Computed values

Formula	Space group	Case	Functional	Result	experiment
Si	C2/m	(001) surface, 4.7 Å film, hydrogen-capped	vdW-DF-C09	calculated band gap 1.83 eV	bulk Si (diamond cubic, Fd-3m): band gap 1.17 eV (0 K, literature experimental gap versus temperature)
Hf1 Pt1 S1 Se3	Cm, #8	freestanding sheet, 2-layer slab	PBE+D3(BJ)	electron effective mass 0.40 m_e	-
MgCO3	Pnma	(110) surface, 7.0 Å film	GGA-PBE	calculated smallest direct gap 3.790 eV	-
Nowotny–Juza lithium zinc phosphide	-	-	GGA-PBEsol	hole mass (harmonic mean over directions) 0.218 m_e; shear modulus (Hill average) 55.07 GPa; Young's modulus (Hill average) 131.1 GPa; elastic constant C11 135.1 GPa; elastic constant C12 38.22 GPa; elastic constant C44 59.97 GPa	-
W	Im-3m	-	r²SCAN	volume 15.9 Å³/atom	volume 15.85 Å³/atom (298 K, diffraction)
zirconium titanate	I-4m2, #119	substitutional Nb on the Ti site, doped at 1 in 5, biaxially strained by -1% in the (001) plane	PET-OMat-S+D3(BJ) (machine-learned potential)	substitution energy 1.72 eV	-
S1 Se1 Sn1	Pm, #6	freestanding sheet, 2-layer slab	r2SCAN+D3(BJ)	mean distance to the nearest neighbour 2.614 Å; height between the outermost atoms 9.376 Å; mean spacing of the layers 6.142 Å	-
C3 Ge1 Si7 Sn3	Cm, #8	-	GGA-PBE	mean distance from Ge to its 4 nearest neighbours 2.244 Å; mean distance from C to its 4 nearest neighbours 2.033 Å	-